According to PBEsol, the (0 1 0) facet of PtNiGe2 in P21/m, monoclinic (t_film = 7.2 Å) has a density of states within about 0.2 eV of the Fermi level of 0.501 states/eV per atom. According to PW91, the (11-20) facet of δ′-niobium nitride in P63/mmc, hexagonal (t_film = 10.4 Å) has a density of states within about 0.2 eV of the Fermi level of 0.413 states/eV per atom. At the LDA level, a (11-20) film of HfZr (about 8 Å thick, with Mg for the outermost Hf) shows a density of states within about 0.2 eV of the Fermi level of 1.169 states/eV per atom. At the r2SCAN level, hcp cobalt shows a density of states within about 0.2 eV of the Fermi level of 0.741 states/eV per atom, a spin polarisation near the Fermi level of -67.08 % and a largest spin moment on one atom of 1.838 μB. Measurements on it find an ordered moment of 1.71 μB (powder, for Co).